Computed values

ordered HfS<sub>0.5</sub>Se<sub>1.5</sub> (P-3m1, #164), +1% isotropic strain within the (0001) plane; CHGNet 0.3.0+D3(BJ) (machine-learned potential); energy relative to the unstrained cell: 0.795 meV/atom; mean in-plane stress, positive in tension: 0.569 GPa
ReW<sub>3</sub>S<sub>8</sub> (Pmm2, #25), uniaxially strained by -2.4% along [001]; PBE+D3(BJ); lattice constant a: 3.162 Å; lattice constant b: 12.14 Å; lattice constant c: 5.327 Å; density: 8.071 g/cm³; mean distance to the nearest neighbour: 2.388 Å; shortest distance from S to its first shell of neighbours: 2.365 Å
ordered GaP<sub>0.2</sub>As<sub>0.8</sub> (I-4, #82); PBE+D3(BJ); hole mass (harmonic mean over directions): 0.075 m_e
EuZn2PAs (P3m1), +2.4% shear strain between [11-20] and [1-100]; PBE (remark: doubtful); density of states within about 0.2 eV of the Fermi level: 0.365 states/eV per atom; spin polarisation near the Fermi level: 84.43 %
Ti<sub>2</sub>BiScO<sub>6</sub> (P4/mmm, #123); PET-OMat-S (machine-learned potential); lowest optical phonon at the zone centre (negative if imaginary): -226.0 cm⁻¹
cobalt(II) aluminate spinel; PBEsol (remark: not the ground state); net magnetic moment: 0.4 μB per atom
GaBP<sub>2</sub> (R3m, #160); PBE; volume: 16 Å³ per atom
Zn<sub>2</sub>NCl (R3m, #160), -2% isotropic strain within the (0001) plane; PBE+D3; volume: 16 Å³ per atom
SnGe<sub>2</sub>Si<sub>3</sub>N<sub>8</sub> (Pm, #6), 10 GPa; HSE06@PBE; computed smallest direct gap: 4.197 eV
ZrPtSSe<sub>3</sub>, two-dimensional (2D) nanosheet; PBE (remark: doubtful); ionization potential: 5.5 eV
ZrN (P63/mmc), -1.5% biaxial strain in the (0001) plane; PBEsol; density of states within about 0.2 eV of the Fermi level: 0.276 states/eV per atom; energy relative to the unstrained cell: 10.08 meV/atom; mean in-plane stress, positive in tension: -9.003 GPa
Al<sub>2</sub>InYN<sub>4</sub> (Pmm2, #25); PBE (remark: doubtful); mean electron effective mass: 0.18 electron masses
NiPdCo<sub>2</sub>As<sub>2</sub> (P-62m, #189); PBE (remark: doubtful); density of states within about 0.4 eV of the Fermi level: 0.710 states/eV per atom
rock salt barium monoselenide (Fm-3m, #225), 1.5 GPa; PBEsol; volume: 34 Å³ per atom [experimental value: BaSe (Fm-3m) at ambient pressure: volume = 35.94 Å³/atom (diffraction)]
SnHgPb<sub>4</sub>Se<sub>6</sub> (P-3m1, #164); LDA+SOC (remark: doubtful: it includes the strain energy of another functional's geometry); formation energy: -0.3 eV per atom
ZnSn<sub>3</sub>O<sub>4</sub> (R3m, #160), 2 GPa; rev-vdW-DF2; lattice constant a: 3.702 Å; lattice constant c: 33.20 Å; density: 6.136 g/cm³; mean distance to the nearest neighbour: 2.144 Å; shortest distance from Zn to its first shell of neighbours: 2.013 Å; longest distance from Zn to its first shell of neighbours: 2.159 Å
Hg2SSe (P-4m2), +0.5% uniaxial strain along [001]; PET-MAD-S 1.6 (machine-learned potential); lowest optical phonon at the zone centre (negative if imaginary): 24.08 cm⁻¹
Ni<sub>2</sub>PtIrSi<sub>4</sub> (Pm, #6), uniaxially strained by -1% along [001]; MACE-MPA-0 (machine-learned potential); energy relative to the unstrained cell: 0.577 meV/atom; uniaxial stress, positive in tension: -1.331 GPa
LiIn<sub>2</sub>Ge (F-43m, #216); r2SCAN; computed band gap: 0.0 eV
WZ gallium monoarsenide; SevenNet-l3i5+D3(BJ) (machine-learned potential); elastic constant C44: 21.91 GPa; Poisson's ratio (Hill average): 0.314; Vickers hardness (empirical estimate): 4.083 GPa; longitudinal speed of sound in a polycrystal: 4.356 km/s; transverse speed of sound in a polycrystal: 2.270 km/s; elastic Debye temperature: 266.3 K [experimental value: GaAs (F-43m): Poisson's ratio = 0.24, Knoop hardness = 750 kgf/mm² (50 g load), longitudinal speed of sound = 5.15 km/s (acoustic velocity for backward Brillouin scattering), transverse speed of sound = 3.35 km/s (300 K), Debye temperature = 345 K (calorimetric, low-temperature T^3 limit of the heat capacity)]
ordered Ti<sub>0.4</sub>Zr<sub>0.6</sub>O<sub>2</sub> (R-3m, #166), 2 GPa; PW91; mean electron effective mass: 1.32 electron masses
Li8S3O (Pm-3m); PBE; hole mass (harmonic mean over directions): 0.797 m_e
ordered Cd<sub>0.5</sub>Hg<sub>0.5</sub>Se (P3m1, #156), -0.5% isotropic strain within the (0001) plane; r2SCAN; lattice constant a: 4.341 Å; lattice constant c: 7.148 Å; density: 6.704 g/cm³; mean distance to the nearest neighbour: 2.662 Å; shortest distance from Se to its first shell of neighbours: 2.654 Å; longest distance from Se to its first shell of neighbours: 2.680 Å
Co<sub>2</sub>PdFe (I4/mmm, #139), -1.2% isotropic strain within the (001) plane; EAM (force field); energy relative to the unstrained cell: 1.305 meV/atom; mean in-plane stress, positive in tension: -1.483 GPa
Ga2AlAs3 (P3m1); PBE; volume: 24 Å³ per atom
NbTaY<sub>2</sub>O<sub>8</sub> (P2, #3), uniaxially strained by -3% along [010]; PBE; longest distance from Nb to its first shell of neighbours: 1.987 Å; mean transverse strain: 0.738 %
Co2FeAl (Cmmm), Cmmm order with 50% unlike pairs; PBEsol (remark: doubtful); density of states within about 0.4 eV of the Fermi level: 0.484 states/eV per atom
Y<sub>2</sub>STe<sub>2</sub> (P-6m2, #187); GW (G0W0 from PBE); computed smallest direct gap: 2.438 eV
Bi<sub>2</sub>NiPd (P-3m1, #164); r2SCAN; density of states within about 0.2 eV of the Fermi level: 0.581 states/eV per atom; mean Fermi velocity: 6.616 10⁵ m/s
ordered Mg<sub>0.5</sub>Zn<sub>0.5</sub>O (P3m1, #156), +1.5% (0001) biaxial strain, out-of-plane dimension fixed; r2SCAN; computed band gap: 2.3 eV [experimental value: Mg0.5Zn0.5O (alloy): band gap = 4.5 eV (film, metastable solid solution)]
TaHfN<sub>2</sub> (P-3m1, #164); PBEsol; density of states within about 0.2 eV of the Fermi level: 0.414 states/eV per atom; mean Fermi velocity: 4.846 10⁵ m/s
Mg<sub>3</sub>SSe<sub>2</sub> (I-4m2, #119); r2SCAN; elastic constant C33: 66.59 GPa; elastic constant C44: 27.73 GPa; Poisson's ratio (Hill average): 0.342; longitudinal speed of sound in a polycrystal: 5.199 km/s; transverse speed of sound in a polycrystal: 2.546 km/s; elastic Debye temperature: 291.5 K